Relaxed structures from a DFT study of Fe on Ti's site in TiO2 (P42/mnm)

They can include metastable forms and reference structures, such as a clean host or a free molecule. Learned potentials proposed many of the starting structures, and made any amorphous part.

A periodic cell (FeO128Ti63, charge +3, atomic moments summing to 2.9 μB), relaxed in r2SCAN:
192
Lattice="-9.1927 -9.1927 0 9.1927 -9.1927 0 0 -9.1927 11.8124" pbc="T T T"
Ti -4.567 -13.808 0.025
Ti 0.014 -13.819 0
O -3.189 -12.403 0.001
O -5.951 -10.601 0.021
Ti 4.579 -9.204 0
O 5.979 -7.792 0.013
O -1.39 -5.988 0
O -3.195 -3.2 0
Fe 8.993 -9.249 0.079
O -0.848 -17.464 1.379
O -8.4 -10.093 1.409
Ti -2.347 -16.038 1.473
O 0.914 -14.759 1.454
O -3.694 -14.68 1.486
O -5.508 -12.893 1.467
O -0.882 -12.912 1.477
O 3.695 -12.92 1.471
Ti -6.89 -11.496 1.454
Ti -2.284 -11.493 1.47
Ti 2.3 -11.506 1.47
Ti 6.885 -11.498 1.512
O -3.679 -10.085 1.478
O 0.907 -10.099 1.47
O 5.502 -10.103 1.467
O -5.504 -8.28 1.461
O -0.897 -8.298 1.466
O 3.695 -8.299 1.477
Ti -2.285 -6.893 1.478
Ti 2.298 -6.892 1.465
O -3.709 -5.509 1.47
O 0.916 -5.476 1.466
O -0.901 -3.684 1.472
Ti 2.452 -15.97 1.651
O -3.169 -17.007 2.936
O 1.429 -16.989 2.925
O -1.377 -15.217 2.934
Ti 4.678 -13.743 2.946
O -7.799 -12.369 2.945
O -3.196 -12.392 2.943
O -6.025 -10.564 2.927
O -1.387 -10.6 2.95
O 3.205 -10.606 2.948
O 7.794 -10.564 2.942
Ti -4.584 -9.201 2.948
Ti -0.006 -9.188 2.913
Ti 4.599 -9.203 2.95
O 1.399 -7.789 2.938
O -1.395 -5.991 2.947
O 3.208 -5.987 2.939
Ti 0.007 -4.588 2.948
Ti 0.061 -18.397 3
O 3.237 -15.161 3.023
Ti -4.612 -13.759 2.986
Ti 0.013 -13.805 2.951
O 1.411 -12.412 2.953
O 6.012 -12.382 2.958
O -3.2 -7.787 2.952
O 0.91 -19.271 4.421
O -0.879 -17.487 4.416
O 3.695 -17.491 4.435
Ti -2.288 -16.097 4.424
O -3.686 -14.683 4.416
O 0.911 -14.705 4.436
O 5.504 -14.671 4.434
O -5.485 -12.874 4.43
O -0.894 -12.907 4.416
O 3.709 -12.878 4.423
O 8.296 -12.878 4.423
Ti -6.879 -11.494 4.424
Ti -2.296 -11.511 4.408
Ti 2.309 -11.498 4.425
O -3.697 -10.103 4.419
O 0.908 -10.097 4.409
O 5.503 -10.1 4.429
O -0.893 -8.298 4.423
O 3.707 -8.291 4.416
Ti -2.296 -6.894 4.428
Ti 2.314 -6.881 4.381
O 0.905 -5.492 4.42
Ti 2.27 -16.137 4.532
Ti 6.932 -11.456 4.466
Ti 0.029 -9.222 5.828
O -1.383 -19.784 5.918
Ti -4.59 -18.377 5.9
Ti -0.021 -18.385 5.945
O -3.183 -16.986 5.899
O 1.394 -16.992 5.942
O -5.983 -15.184 5.878
O -1.382 -15.191 5.902
O 3.202 -15.19 5.912
O 7.793 -15.186 5.906
Ti -4.569 -13.802 5.921
Ti 0.015 -13.792 5.909
Ti 4.575 -13.754 5.879
O -7.795 -12.381 5.893
O -3.177 -12.388 5.914
O 1.396 -12.373 5.915
O 5.999 -12.386 5.903
O -5.99 -10.595 5.906
O -1.38 -10.591 5.89
O 3.185 -10.58 5.916
Ti -4.59 -9.197 5.905
O -3.196 -7.791 5.904
O 1.403 -7.806 5.872
Ti 0.006 -4.598 5.9
Ti -6.904 -16.116 7.292
Ti -2.259 -11.46 7.349
O -0.916 -8.28 7.35
O -0.902 -22.101 7.395
Ti -2.304 -20.706 7.407
Ti 2.302 -20.692 7.376
O -3.685 -19.292 7.374
O 0.904 -19.289 7.382
O -5.483 -17.48 7.374
O -0.892 -17.489 7.384
O 3.704 -17.487 7.386
Ti -2.28 -16.078 7.381
Ti 2.318 -16.068 7.438
Ti 6.862 -16.052 7.375
O -8.281 -14.69 7.362
O -3.684 -14.686 7.383
O 0.927 -14.661 7.4
O 5.499 -14.679 7.377
O -5.484 -12.897 7.378
O -0.89 -12.878 7.382
O 3.684 -12.885 7.399
Ti 2.282 -11.457 7.391
O -3.672 -10.091 7.385
O 0.879 -10.058 7.415
Ti -4.552 -18.382 8.85
O -7.813 -16.963 8.801
O -5.979 -15.187 8.812
Ti 4.623 -13.801 8.821
O -3.187 -12.378 8.847
Ti -0.09 -9.08 8.752
Ti 0.006 -23.007 8.852
O -3.195 -21.593 8.865
O 1.409 -21.608 8.859
O -1.389 -19.794 8.86
O 3.206 -19.801 8.859
Ti 0.01 -18.399 8.87
Ti 4.59 -18.394 8.857
O -3.171 -16.985 8.851
O 1.401 -16.982 8.865
O 6.009 -17 8.859
O -1.385 -15.176 8.858
O 3.218 -15.185 8.873
O 7.82 -15.235 8.872
Ti -4.557 -13.752 8.852
Ti 0.01 -13.759 8.868
O 1.363 -12.295 8.921
O -1.342 -10.583 8.896
O 3.197 -10.565 8.872
Ti -6.812 -16.03 10.187
O -0.884 -22.106 10.33
O 3.695 -22.11 10.335
Ti -2.275 -20.694 10.346
Ti 2.294 -20.704 10.33
O -3.681 -19.293 10.334
O 0.909 -19.293 10.333
O 5.505 -19.293 10.338
O -5.446 -17.46 10.31
O -0.89 -17.491 10.335
O 3.696 -17.492 10.333
Ti -2.272 -16.079 10.33
Ti 6.855 -16.086 10.35
O -3.705 -14.698 10.333
O 0.919 -14.666 10.335
O 5.499 -14.694 10.334
O -0.917 -12.891 10.342
O 3.723 -12.896 10.338
Ti 2.458 -11.564 10.348
Ti -2.333 -11.507 10.307
O 0.904 -23.953 10.352
O 8.256 -17.569 10.448
Ti 2.296 -16.086 10.353
O 1.111 -9.714 10.547
O -7.748 -17.732 11.303
O -1.411 -24.384 11.806
O 1.403 -21.605 11.809
O -1.382 -19.796 11.81
O 3.202 -19.803 11.809
Ti -4.567 -18.357 11.802
Ti 0.01 -18.395 11.8
O -3.18 -16.985 11.809
O 1.4 -16.983 11.81
O -6.072 -15.281 11.8
O 3.215 -15.188 11.809
Ti -4.595 -13.799 11.802
Ti -0.002 -13.773 11.809
O 1.383 -12.333 11.773
O -1.386 -10.585 11.81

A periodic cell (FeO52Ti25, charge +3, net moment 3 μB), relaxed in HSE06 with forces of up to 0.16 eV/Å left:
78
Lattice="9.1927 0 -2.9531 0 4.5963 -8.8593 4.5963 9.1927 0" pbc="T T T"
Fe 13.559 13.735 -11.73
O 8.339 5.511 -10.426
Ti 6.828 7.002 -10.336
O 10.101 8.229 -10.345
O 8.343 10.048 -10.327
O 10.079 12.895 -10.335
Ti 11.449 11.449 -10.24
Ti 4.608 4.679 -8.878
O 6.019 5.995 -8.862
O 10.634 6.015 -8.861
O 3.098 7.698 -8.869
O 7.806 7.762 -8.86
Ti 4.532 9.241 -8.875
O 5.986 10.625 -8.895
O 12.357 12.394 -8.859
Ti 9.284 4.581 -8.831
Ti 9.222 9.067 -8.796
O 10.599 10.583 -8.839
O 7.832 12.36 -8.849
Ti 6.917 11.509 -7.47
O 5.494 3.726 -7.365
O 3.695 5.504 -7.391
O 8.295 5.483 -7.38
Ti 6.892 6.848 -7.359
O 5.478 8.29 -7.397
O 10.091 8.285 -7.356
O 3.697 10.058 -7.38
O 8.293 10.064 -7.399
O 12.886 10.113 -7.385
Ti 11.435 11.579 -7.37
O 5.376 12.892 -7.436
Ti 11.471 6.848 -7.251
Ti 2.47 7.02 -7.185
O 3.163 3.22 -5.955
Ti 4.733 9.212 -5.962
O 7.799 3.166 -5.884
Ti 4.574 4.58 -5.9
Ti 9.067 4.59 -5.882
O 5.995 6.021 -5.89
O 10.595 5.992 -5.875
O 7.769 7.794 -5.892
Ti 9.169 9.272 -5.887
O 6 10.608 -5.938
O 10.59 10.605 -5.893
O 3.234 7.818 -5.832
Ti 2.291 2.286 -4.488
O 0.892 3.724 -4.461
Ti 6.831 2.288 -4.376
O 5.482 3.725 -4.422
O 10.076 3.65 -4.42
O 3.707 5.498 -4.414
O 8.301 5.475 -4.419
Ti 11.416 6.903 -4.388
Ti 6.903 6.964 -4.444
O 5.482 8.339 -4.386
O 10.078 8.303 -4.427
O 8.289 10.098 -4.437
O 12.826 10.012 -4.322
Ti 4.475 9.313 -3.062
O 1.388 1.451 -3.013
O 3.2 3.2 -2.993
Ti 9.268 4.506 -2.979
Ti 4.665 4.721 -2.965
O 5.976 1.426 -2.933
O 7.773 3.202 -2.949
O 10.604 5.988 -2.94
O 5.978 6.068 -2.898
O 3.226 7.779 -2.91
O 7.785 7.794 -2.934
O 12.382 7.781 -2.945
Ti 9.217 9.16 -2.934
Ti 2.391 2.379 -1.642
O 3.73 0.909 -1.487
O 5.477 3.711 -1.466
O 3.678 5.464 -1.464
Ti 7.112 6.742 -1.466
O 5.68 8.691 -1.245
O 1.401 0.628 -0.515

A periodic cell (FeO52Ti25, charge +2), relaxed in HSE06 with forces of up to 0.20 eV/Å left:
78
Lattice="9.1927 0 -2.9531 0 4.5963 -8.8593 4.5963 9.1927 0" pbc="T T T"
O 8.381 5.451 -10.484
Ti 6.846 6.962 -10.357
O 10.093 8.285 -10.333
O 8.299 10.081 -10.322
Ti 11.498 11.549 -10.329
O 10.067 12.897 -10.33
Ti 4.616 4.634 -8.859
O 1.345 5.943 -8.857
O 6.024 5.976 -8.871
O 10.607 6.007 -8.881
O 3.161 7.762 -8.854
O 7.8 7.751 -8.872
O 5.997 10.586 -8.859
O 7.801 12.375 -8.858
O 12.39 12.39 -8.874
Ti 9.164 4.577 -8.815
Fe 0.227 4.818 -8.848
Ti 4.591 9.226 -8.843
Ti 9.236 9.172 -8.841
O 10.596 10.574 -8.823
O 0.861 3.78 -7.533
O 5.491 3.698 -7.364
O 3.702 5.502 -7.386
O 8.296 5.467 -7.4
Ti 6.876 6.912 -7.406
O 5.486 8.287 -7.373
O 10.072 8.28 -7.366
O 3.699 10.061 -7.366
O 8.292 10.079 -7.383
Ti 6.977 11.467 -7.431
Ti 11.436 11.453 -7.35
Ti 11.411 6.813 -7.285
O 12.916 10.085 -7.347
Ti 2.43 6.998 -7.236
O 3.15 3.204 -5.929
O 7.801 3.151 -5.874
Ti 4.616 4.612 -5.905
Ti 9.151 4.573 -5.875
O 5.996 6.006 -5.896
O 10.573 5.97 -5.903
O 3.211 7.802 -5.855
O 7.783 7.779 -5.905
Ti 4.617 9.243 -5.902
Ti 9.201 9.168 -5.872
O 5.973 10.616 -5.934
O 10.617 10.57 -5.889
Ti 2.26 2.269 -4.496
O 0.877 3.698 -4.461
Ti 6.883 2.341 -4.387
O 5.49 3.705 -4.429
O 10.086 3.693 -4.422
O 3.705 5.49 -4.417
O 8.289 5.483 -4.429
Ti 6.927 6.904 -4.444
O 5.497 8.317 -4.393
O 10.059 8.297 -4.41
O 8.28 10.088 -4.439
O 8.369 0.853 -4.273
Ti 11.543 6.944 -4.347
O 3.199 3.208 -2.999
O 7.774 3.192 -2.951
Ti 4.638 4.695 -2.96
Ti 4.602 9.175 -2.973
O 1.412 1.42 -2.92
O 5.978 1.406 -2.945
Ti 9.269 4.609 -2.94
O 5.983 6.028 -2.93
O 10.578 5.984 -2.939
O 12.344 7.743 -2.929
O 3.189 7.786 -2.922
O 7.756 7.803 -2.927
Ti 9.186 9.212 -2.943
Ti 2.417 2.415 -1.603
O 3.69 0.909 -1.453
O 5.484 3.695 -1.474
O 3.698 5.473 -1.468
Ti 6.965 6.852 -1.464
O 5.46 8.376 -1.326

A periodic cell (FeO52Ti25, charge +2, net moment 4 μB), relaxed in HSE06 with forces of up to 0.13 eV/Å left:
78
Lattice="9.1927 0 -2.9531 0 4.5963 -8.8593 4.5963 9.1927 0" pbc="T T T"
Fe 13.725 13.713 -11.757
O 8.335 5.432 -10.456
Ti 6.828 6.999 -10.357
O 10.095 8.282 -10.35
O 8.32 10.087 -10.329
O 10.079 12.907 -10.337
Ti 11.477 11.533 -10.243
Ti 4.628 4.642 -8.854
O 6.022 5.988 -8.866
O 10.603 6.005 -8.854
O 3.158 7.762 -8.857
O 7.81 7.768 -8.871
Ti 9.202 9.122 -8.859
O 6.008 10.581 -8.861
O 10.621 10.605 -8.85
O 7.802 12.367 -8.861
O 12.393 12.397 -8.857
Ti 9.208 4.627 -8.808
O 1.291 5.883 -8.845
Ti 4.585 9.253 -8.822
O 5.437 12.92 -7.501
O 5.492 3.706 -7.37
O 3.689 5.495 -7.397
O 8.308 5.482 -7.389
Ti 6.845 6.919 -7.379
O 5.487 8.296 -7.378
O 10.091 8.294 -7.379
O 3.706 10.08 -7.368
O 8.308 10.079 -7.393
O 12.908 10.087 -7.352
Ti 6.993 11.44 -7.433
Ti 11.454 6.854 -7.326
Ti 2.415 6.96 -7.289
Ti 11.48 11.454 -7.33
O 3.167 3.198 -5.931
O 7.81 3.178 -5.883
Ti 4.624 4.563 -5.898
Ti 9.129 4.574 -5.873
O 6.003 6.007 -5.904
O 10.615 6.015 -5.882
O 3.207 7.795 -5.89
O 7.787 7.786 -5.906
Ti 4.611 9.239 -5.859
Ti 9.217 9.183 -5.871
O 5.987 10.612 -5.921
O 10.613 10.584 -5.896
Ti 2.266 2.291 -4.489
O 0.893 3.708 -4.452
Ti 6.919 2.293 -4.364
O 5.486 3.71 -4.432
O 10.09 3.693 -4.415
O 3.708 5.493 -4.425
O 8.312 5.494 -4.429
Ti 6.9 6.936 -4.448
Ti 11.534 6.92 -4.438
O 5.496 8.31 -4.399
O 10.078 8.308 -4.411
O 8.295 10.09 -4.441
O 8.316 0.86 -4.326
O 1.404 1.416 -2.954
O 3.193 3.2 -2.968
O 7.771 3.203 -2.952
Ti 4.638 4.69 -2.976
O 5.981 1.421 -2.945
Ti 9.286 4.671 -2.947
O 5.994 6.015 -2.94
O 10.63 6.033 -2.943
O 3.198 7.793 -2.937
O 7.768 7.803 -2.937
O 12.435 7.836 -2.945
Ti 4.649 9.209 -2.888
Ti 9.178 9.207 -2.945
Ti 2.384 2.395 -1.574
O 3.679 0.901 -1.453
O 5.483 3.703 -1.471
O 3.703 5.49 -1.466
Ti 6.952 6.877 -1.47
O 5.458 8.316 -1.375

A periodic cell (FeO52Ti25, charge +1, net moment 3 μB), relaxed in HSE06:
78
Lattice="9.1927 0 -2.9531 0 4.5963 -8.8593 4.5963 9.1927 0" pbc="T T T"
O 8.336 5.456 -10.431
Ti 6.869 6.922 -10.347
O 10.093 8.307 -10.34
O 8.31 10.095 -10.335
Ti 11.5 11.511 -10.314
O 10.09 12.897 -10.339
Fe 0.002 4.597 -8.859
Ti 4.605 4.591 -8.861
Ti 9.188 4.59 -8.853
O 1.353 5.949 -8.86
O 6.025 5.986 -8.871
O 10.593 5.995 -8.863
O 3.162 7.754 -8.863
O 7.803 7.774 -8.871
Ti 4.576 9.188 -8.852
Ti 9.215 9.184 -8.86
O 6.007 10.577 -8.861
O 10.615 10.605 -8.853
O 7.801 12.37 -8.86
O 12.399 12.389 -8.858
O 5.458 12.928 -7.479
O 5.497 3.699 -7.374
O 3.71 5.488 -7.386
O 8.308 5.483 -7.399
Ti 2.292 6.874 -7.374
Ti 6.898 6.901 -7.393
O 5.484 8.289 -7.384
O 10.091 8.301 -7.383
O 3.702 10.076 -7.382
O 8.305 10.086 -7.386
O 12.902 10.077 -7.363
Ti 6.917 11.458 -7.404
Ti 11.488 11.482 -7.353
O 3.173 3.2 -5.921
O 7.808 3.179 -5.888
Ti 4.606 4.611 -5.914
Ti 9.198 4.602 -5.9
O 6.005 6.002 -5.902
O 10.606 6.01 -5.9
O 3.187 7.778 -5.912
O 7.788 7.786 -5.909
Ti 4.592 9.189 -5.911
Ti 9.191 9.177 -5.897
O 5.985 10.609 -5.924
O 10.621 10.588 -5.89
Ti 2.307 2.305 -4.46
Ti 6.878 2.329 -4.408
O 0.891 3.712 -4.449
O 5.489 3.702 -4.426
O 10.091 3.713 -4.43
O 3.702 5.488 -4.428
O 8.309 5.5 -4.428
Ti 2.302 6.893 -4.429
Ti 6.896 6.889 -4.421
Ti 11.502 6.913 -4.438
O 5.486 8.305 -4.413
O 10.083 8.3 -4.426
O 8.296 10.089 -4.437
O 8.335 0.861 -4.332
O 1.394 1.399 -2.953
O 5.992 1.419 -2.951
O 3.178 3.184 -2.958
O 7.786 3.212 -2.951
Ti 4.58 4.604 -2.95
Ti 9.219 4.598 -2.959
O 12.44 7.839 -2.951
Ti 4.61 9.196 -2.957
O 5.99 6.015 -2.941
O 10.632 6.035 -2.948
O 3.201 7.793 -2.949
O 7.769 7.802 -2.94
Ti 9.187 9.196 -2.95
O 3.703 0.891 -1.473
Ti 2.293 2.278 -1.499
O 5.483 3.694 -1.476
O 3.7 5.482 -1.472
Ti 6.925 6.863 -1.465
O 5.457 8.333 -1.381

A periodic cell (FeO52Ti25, net moment 4 μB), relaxed in HSE06:
78
Lattice="9.1927 0 -2.9531 0 4.5963 -8.8593 4.5963 9.1927 0" pbc="T T T"
O 8.324 5.465 -10.404
Ti 11.498 11.495 -10.352
Ti 6.879 6.911 -10.348
O 10.089 8.307 -10.333
O 8.295 10.086 -10.331
O 10.078 12.889 -10.337
Fe 0.002 4.597 -8.859
Ti 4.606 4.592 -8.861
Ti 9.194 4.593 -8.88
O 6.017 5.989 -8.87
O 10.601 6 -8.869
O 1.462 6.057 -8.858
O 3.215 7.809 -8.861
O 7.799 7.772 -8.869
Ti 9.216 9.194 -8.86
O 6.01 10.595 -8.858
O 7.799 12.379 -8.857
O 12.386 12.38 -8.866
Ti 4.593 9.189 -8.846
O 10.596 10.587 -8.837
O 0.871 3.725 -7.449
O 5.498 3.701 -7.377
O 3.721 5.497 -7.384
O 8.3 5.482 -7.403
Ti 2.299 6.892 -7.397
Ti 6.903 6.9 -7.392
O 5.498 8.298 -7.379
O 10.083 8.295 -7.379
O 3.706 10.078 -7.374
O 8.296 10.084 -7.381
O 12.906 10.085 -7.362
Ti 6.913 11.469 -7.385
Ti 11.494 11.482 -7.379
O 3.182 3.204 -5.917
O 7.8 3.177 -5.896
Ti 4.604 4.608 -5.913
Ti 9.202 4.607 -5.917
O 6.004 6.005 -5.903
O 10.591 5.992 -5.922
O 3.202 7.797 -5.89
O 7.789 7.783 -5.908
Ti 4.588 9.184 -5.894
Ti 9.194 9.18 -5.898
O 5.993 10.612 -5.915
O 10.611 10.584 -5.895
O 0.887 3.704 -4.451
Ti 2.301 2.304 -4.434
Ti 6.883 2.318 -4.427
O 5.497 3.705 -4.431
O 10.088 3.711 -4.437
O 3.71 5.493 -4.432
O 8.295 5.49 -4.433
Ti 2.303 6.893 -4.429
Ti 6.891 6.891 -4.422
Ti 11.495 6.894 -4.415
O 5.493 8.307 -4.408
O 10.072 8.292 -4.428
O 8.295 10.088 -4.435
O 12.922 10.064 -4.363
O 5.994 1.41 -2.954
O 3.197 3.201 -2.974
O 7.784 3.194 -2.954
Ti 9.203 4.596 -2.965
O 10.578 5.979 -2.951
O 12.331 7.731 -2.953
O 1.407 1.409 -2.945
Ti 4.579 4.594 -2.95
O 5.994 6.016 -2.942
O 3.192 7.788 -2.943
O 7.776 7.799 -2.942
Ti 4.604 9.193 -2.929
Ti 9.186 9.195 -2.95
O 3.714 0.899 -1.475
Ti 2.297 2.295 -1.461
O 5.498 3.702 -1.481
O 3.704 5.482 -1.479
Ti 6.917 6.871 -1.464
O 5.468 8.325 -1.408

A periodic cell (FeO52Ti25, charge -1, net moment 5 μB), relaxed in HSE06 with forces of up to 0.11 eV/Å left:
78
Lattice="9.1927 0 -2.9531 0 4.5963 -8.8593 4.5963 9.1927 0" pbc="T T T"
O 8.281 5.509 -10.276
Ti 6.939 6.853 -10.345
O 10.085 8.297 -10.332
O 8.305 10.078 -10.338
Ti 11.506 11.495 -10.347
O 10.087 12.897 -10.331
Fe 0.002 4.596 -8.859
Ti 4.604 4.614 -8.855
Ti 9.198 4.587 -8.863
O 1.433 6.027 -8.858
O 10.602 6.003 -8.857
O 3.203 7.798 -8.858
O 7.782 7.793 -8.85
Ti 4.603 9.174 -8.864
Ti 9.185 9.214 -8.866
O 5.999 10.608 -8.857
O 10.592 10.596 -8.856
O 7.781 12.391 -8.859
O 12.383 12.383 -8.861
O 5.992 6.007 -8.849
O 5.488 3.705 -7.388
O 3.703 5.489 -7.38
O 8.299 5.494 -7.373
Ti 2.291 6.89 -7.388
Ti 6.91 6.899 -7.383
O 5.492 8.303 -7.383
O 10.088 8.298 -7.379
O 3.707 10.089 -7.38
O 8.304 10.081 -7.378
O 12.896 10.089 -7.393
Ti 6.868 11.521 -7.384
Ti 11.48 11.494 -7.383
O 0.915 3.682 -7.322
O 3.204 3.185 -5.897
O 7.782 3.198 -5.918
Ti 4.602 4.594 -5.889
Ti 9.199 4.595 -5.909
O 6.002 5.999 -5.905
O 10.597 5.997 -5.91
O 3.197 7.791 -5.901
O 7.792 7.789 -5.906
Ti 4.595 9.194 -5.903
Ti 9.192 9.194 -5.922
O 6.012 10.59 -5.893
O 10.59 10.603 -5.914
O 12.878 10.106 -4.489
Ti 2.314 2.294 -4.429
Ti 6.927 2.266 -4.427
O 0.898 3.699 -4.419
O 5.489 3.707 -4.433
O 10.087 3.699 -4.432
O 3.705 5.491 -4.432
O 8.301 5.485 -4.428
Ti 2.301 6.894 -4.429
Ti 6.884 6.89 -4.429
Ti 11.503 6.898 -4.424
O 5.494 8.294 -4.438
O 10.091 8.3 -4.432
O 8.306 10.084 -4.423
O 1.411 1.405 -2.951
O 6.012 1.398 -2.953
O 3.202 3.193 -2.955
O 7.795 3.181 -2.954
O 6.012 5.995 -2.961
O 10.591 5.99 -2.953
O 3.192 7.785 -2.954
O 7.801 7.781 -2.963
O 12.36 7.762 -2.953
Ti 9.188 9.174 -2.956
Ti 4.609 4.574 -2.945
Ti 9.19 4.614 -2.947
Ti 4.596 9.201 -2.949
O 3.707 0.892 -1.481
Ti 2.287 2.294 -1.465
O 5.488 3.711 -1.473
O 3.709 5.492 -1.48
Ti 6.855 6.934 -1.467
O 5.513 8.279 -1.536

A periodic cell (FeO52Ti25, charge -2, net moment 4 μB), relaxed in HSE06 with forces of up to 0.10 eV/Å left:
78
Lattice="9.1927 0 -2.9531 0 4.5963 -8.8593 4.5963 9.1927 0" pbc="T T T"
Ti 11.509 11.489 -10.36
Ti 6.922 6.863 -10.344
O 10.087 8.288 -10.328
O 8.309 10.068 -10.341
O 10.088 12.899 -10.326
O 8.243 5.549 -10.206
Fe 0.002 4.596 -8.859
Ti 4.606 4.608 -8.853
Ti 9.194 4.588 -8.94
O 1.45 6.037 -8.857
O 10.605 6.004 -8.856
O 3.21 7.808 -8.857
Ti 9.193 9.207 -8.876
O 6.005 10.607 -8.855
O 10.586 10.594 -8.857
O 7.786 12.386 -8.859
O 12.375 12.384 -8.865
O 5.972 6.023 -8.84
O 7.769 7.811 -8.841
Ti 4.611 9.179 -8.833
O 5.484 3.712 -7.393
O 3.697 5.486 -7.376
O 8.298 5.499 -7.362
Ti 2.283 6.887 -7.394
Ti 6.921 6.893 -7.385
O 5.491 8.308 -7.384
O 10.091 8.293 -7.379
O 3.706 10.096 -7.382
O 8.309 10.073 -7.379
O 12.894 10.097 -7.407
Ti 6.878 11.51 -7.373
Ti 11.501 11.479 -7.391
O 0.955 3.643 -7.252
O 3.224 3.172 -5.884
O 7.764 3.216 -5.93
Ti 4.603 4.591 -5.892
Ti 9.197 4.604 -5.947
O 6.002 6.001 -5.906
O 10.594 5.995 -5.913
O 3.2 7.794 -5.898
O 7.791 7.788 -5.905
Ti 4.596 9.185 -5.864
Ti 9.193 9.198 -5.92
O 6.029 10.573 -5.882
O 10.57 10.616 -5.927
O 12.838 10.145 -4.559
Ti 2.294 2.309 -4.422
Ti 6.917 2.277 -4.439
O 0.9 3.692 -4.404
O 5.485 3.716 -4.433
O 10.087 3.692 -4.43
O 3.702 5.495 -4.432
O 8.302 5.48 -4.427
Ti 2.302 6.893 -4.43
Ti 6.874 6.896 -4.427
Ti 11.51 6.9 -4.418
O 5.496 8.289 -4.449
O 10.096 8.303 -4.436
O 8.309 10.077 -4.418
O 6.007 1.402 -2.952
O 3.208 3.194 -2.954
O 7.789 3.182 -2.956
Ti 9.182 4.608 -2.978
O 6.024 5.977 -2.97
O 10.583 5.981 -2.955
O 3.188 7.784 -2.956
O 7.822 7.765 -2.971
O 12.344 7.751 -2.954
Ti 9.186 9.18 -2.959
O 1.418 1.405 -2.947
Ti 4.602 4.581 -2.935
Ti 4.601 9.199 -2.871
O 5.551 8.239 -1.605
O 3.706 0.89 -1.485
Ti 2.283 2.3 -1.453
O 5.484 3.72 -1.471
O 3.706 5.5 -1.483
Ti 6.871 6.922 -1.467

A periodic cell (FeO52Ti25, charge +4), relaxed in HSE06 with forces of up to 0.14 eV/Å left:
78
Lattice="9.1927 0 -2.9531 0 4.5963 -8.8593 4.5963 9.1927 0" pbc="T T T"
Fe 13.613 13.596 -11.61
O 8.409 5.45 -10.44
Ti 6.759 7.035 -10.338
O 10.11 8.234 -10.348
O 8.347 10.05 -10.322
O 10.089 12.901 -10.349
Ti 11.369 11.405 -10.172
Ti 4.58 4.711 -8.859
O 6.016 5.997 -8.871
O 10.629 6.015 -8.887
O 3.101 7.729 -8.872
O 7.81 7.751 -8.872
Ti 4.497 9.277 -8.872
O 5.994 10.626 -8.889
O 7.828 12.367 -8.855
O 12.337 12.402 -8.863
Ti 9.191 9 -8.81
O 10.586 10.586 -8.809
Ti 9.287 4.652 -8.705
Ti 7.001 11.437 -7.48
O 5.486 3.744 -7.367
O 3.676 5.52 -7.413
O 8.292 5.492 -7.357
O 5.464 8.311 -7.397
O 10.095 8.276 -7.361
O 3.69 10.11 -7.395
O 8.297 10.053 -7.399
O 12.883 10.133 -7.386
Ti 11.459 11.637 -7.354
O 5.361 12.88 -7.397
Ti 6.842 6.867 -7.332
Ti 2.486 7.03 -7.21
O 3.169 3.218 -5.953
O 7.786 3.19 -5.873
Ti 4.572 4.526 -5.866
O 5.992 6.037 -5.893
O 10.591 6 -5.903
O 7.766 7.796 -5.897
Ti 4.732 9.235 -5.949
Ti 9.228 9.285 -5.872
O 5.993 10.627 -5.944
O 10.575 10.616 -5.899
Ti 9.061 4.569 -5.83
O 3.232 7.84 -5.844
Ti 2.296 2.252 -4.493
Ti 11.364 6.814 -4.467
Ti 6.892 7.007 -4.459
Ti 6.928 2.172 -4.358
O 0.899 3.718 -4.429
O 10.077 3.66 -4.414
O 5.467 3.755 -4.418
O 3.701 5.522 -4.426
O 8.311 5.481 -4.4
O 10.098 8.31 -4.414
O 5.481 8.361 -4.407
O 12.826 10.046 -4.387
O 8.29 10.099 -4.447
Ti 2.325 6.899 -4.338
O 1.401 1.452 -2.999
O 3.206 3.222 -2.998
Ti 9.233 4.503 -2.96
Ti 4.682 4.733 -3.005
O 12.478 7.875 -3.031
Ti 4.451 9.333 -3.041
O 5.984 1.424 -2.919
O 7.779 3.191 -2.932
O 10.623 6.021 -2.939
O 5.978 6.08 -2.9
O 3.21 7.783 -2.933
O 7.79 7.801 -2.934
Ti 9.211 9.132 -2.921
Ti 2.414 2.399 -1.668
O 3.7 0.917 -1.478
O 5.464 3.733 -1.47
O 3.661 5.5 -1.463
Ti 7.098 6.744 -1.476
O 5.607 8.562 -1.302
O 1.282 0.48 -0.557
